Calculated properties

| crystal | symmetry | case | method | result | experiment |
|---|---|---|---|---|---|
| rhombohedral KNa$_2$GdI$_6$ | No. 146 | - | r²SCAN+rVV10 | calculated density 4.09 g/cm³; decomposition energy (negative if stable) 32 meV/atom; cohesive energy E$_c$ 3.16 eV atom⁻¹ | - |
| Hf4NiGe4 | C2/m | (001) surface, no spin | r2SCAN | surface energy per unit area 1.52 J/m² | - |
| rhombohedral SbAs$_7$Te$_8$Se$_4$ | No. 160 | non-spin-polarized | HSE06+D3 | mean atomic volume 25.2 Å³ per atom | - |
| D019 Ti$_3$Ga | - | - | r2SCAN | ΔH$_f$ -0.35 eV atom⁻¹ | - |
| ThCr2Si2-type LaIr$_2$Si$_2$ | - | - | PBEsol | mean atomic volume 17.2 Å³ per atom | volume 17.18 Å³/atom (diffraction) |
| monoclinic Ba$_3$Ge$_2$N$_2$ | No. 11 | - | r2SCAN | mean atomic volume 26.0 Å³ per atom | volume 25.83 Å³/atom (diffraction) |
| SrAl2O4 | P21 | interstitial Li | r2SCAN | ΔV$_{rel}$(Li_i) 7.0 Å^3; change in total magnetic moment of the cell on adding one Li atom 0.00 μ_B | - |
| NaLuS2 | R-3m | - | HSE06 | calculated minimum direct band gap 4.31 eV | - |